Task: estimate the SCAN result for YSc2In2N5 (yttrium scandium indium nitride) in I4mm, No. 107.
Answer: theoretical Eg 1.06 eV

Task: estimate the RPBE result for LaYAl2O6 in I-42m (+1% uniaxial strain along [001]).
Answer: theoretical Eg 3.69 eV

Task: estimate the DFT (PBEsol) result for Na3AgO (sodium silver oxide) in Pm-3m, No. 221 (-1.6% biaxial strain parallel to (001)).
Answer: theoretical Eg 0.26 eV

Task: estimate the rSCAN result for a 2D form of PbSiAs2.
Answer: theoretical Eg 0.51 eV

Q: What does hybrid DFT (HSE06) give for Sc3InN4 in Cmmm (-2.4% biaxial strain in the (001) plane)?
A: The theoretical Eg is 1.69 eV.

Task: estimate the HSE06@PBE result for SrSeO4 (strontium selenate) in F-43m, No. 216 (in the BaSeO4 lattice).
Answer: theoretical Eg 4.72 eV

Q: What does HSE06@PBE give for ordered AlAs0.5Sb0.5 in P3m1, No. 156 (-1% biaxial strain parallel to (0001))?
A: The theoretical Eg is 1.13 eV.

Task: estimate the HSEsol result for AlN in P63/mmc (+1.5% uniaxial strain along [11-20], other dimensions held).
Answer: theoretical Eg 6.12 eV
Measurements on unstrained AlN (wurtzite, P63mc) find a band gap of 6.2 eV (298 K).

Q: What does HSE06@PBE give for ordered Al0.25Ga0.75As in Cm, No. 8?
A: The theoretical Eg is 1.52 eV.
Experimentally, Al0.25Ga0.75As (alloy, F-43m) has a band gap of 1.81 eV (film, 300 K, direct, reflectivity).

Q: What does revTPSS give for Hf3SnO8 (hafnium tin oxide) in P-43m, No. 215?
A: The theoretical Eg is 3.84 eV.

Q: What does DFT (PBEsol) give for NdNi3C (neodymium nickel carbide) in Pm-3m, No. 221 (pressurized to 3 GPa)?
A: The theoretical Eg is 0.00 eV.

Task: estimate the HSE06@PBE result for ordered In0.125Al0.875N in Cm, No. 8 (ε_[100] = +1.6%, uniaxial).
Answer: theoretical Eg 3.77 eV

Task: estimate the PBE0 result for Pb2SnTiO6 (lead tin titanium oxide) in P4mm, No. 99.
Answer: theoretical Eg 4.00 eV

Task: estimate the DFT (PBE) result for TaVO5 (tantalum vanadium oxide) in Pm, No. 6.
Answer: theoretical Eg 0.79 eV

Q: What does B3LYP give for pyrite-type ruthenium ditelluride (+1% biaxial strain parallel to (001)) (remark: doubtful: the step to a band edge, which was taken from another method's bands, may not hold here)?
A: The theoretical Eg is 1.34 eV.
Experimentally, unstrained RuTe2 (Pa-3) has a band gap of 0.39 eV (single crystal, optical absorption).

Q: What does DFT (PBEsol) give for YTiO3 (yttrium titanium oxide) in P63/mmc, No. 194 (in the YScO3 lattice)?
A: The theoretical Eg is 0.00 eV.
When unstrained YTiO3 (phase not stated) is measured, the band gap is 1.0 eV (Mott insulating phase, approximate).

Task: estimate the DFT (PBE) result for Li2GaAlTe4 (lithium gallium aluminum telluride) in I-4, No. 82.
Answer: theoretical Eg 1.72 eV

Task: estimate the DFT (PBEsol) result for HfZrSi2O8 in I-4, No. 82.
Answer: theoretical Eg 4.34 eV

Q: What does DFT (r2SCAN) give for cubic zirconium mononitride (ε_[001] = +2.25%, uniaxial)?
A: The theoretical Eg is 0.00 eV.
In the lab, unstrained ZrN (NaCl type, Fm-3m) shows a band gap of 0 eV (a metal, no gap).

Q: What does HSE06@PBE give for NaI in Fm-3m (+2.4% biaxial strain in the (001) plane, other dimensions held)?
A: The theoretical Eg is 4.50 eV.
When unstrained NaI (Fm-3m) is measured, the band gap is 5.9 eV (at an uncertain temperature).

Task: estimate the B3LYP result for Sb2SSeTe in R3m, No. 160 (+1.5% (0001) biaxial strain, out-of-plane dimension fixed) (remark: doubtful: the step to a band edge, which was taken from another method's bands, may not hold here).
Answer: theoretical Eg 1.09 eV

Q: What does PBE0@PBE give for YTaO4 (yttrium tantalate) in P-4m2, No. 115 (pressurized to 12 GPa)?
A: The theoretical Eg is 5.02 eV.
When YTaO4 (phase not stated) at ambient pressure is measured, the optical gap is 5.0 eV (luminescence excitation spectrum).

Task: estimate the PBE+D3(BJ) result for Hf3S3Te2Se in P31m, No. 157 (ε_[11-20] = -1%, uniaxial).
Answer: theoretical Eg 0.00 eV

Task: estimate the PBE0@PBE result for α-cristobalite silicon dioxide.
Answer: theoretical Eg 8.09 eV
Experiment gives SiO2 (phase not stated) a band gap of 9.0 eV (indirect).